First-principles data

B3 MgO by PBEsol+D3 -> volume 12.0 Å³ per atom [measured: MgO (Fm-3m): volume 9.34 Å³/atom (diffraction)]
orthorhombic InGaPSb in Pmm2 by GGA-PBE -> volume 28.3 Å³ per atom
monoclinic Cu4In3AlO8 in P2/m, external pressure of 2 GPa by PET-OMat-S (machine-learned potential) -> volume 13.0 Å³ per atom
ZrS2 in P21/c by GGA-PBEsol -> volume 19.9 Å³ per atom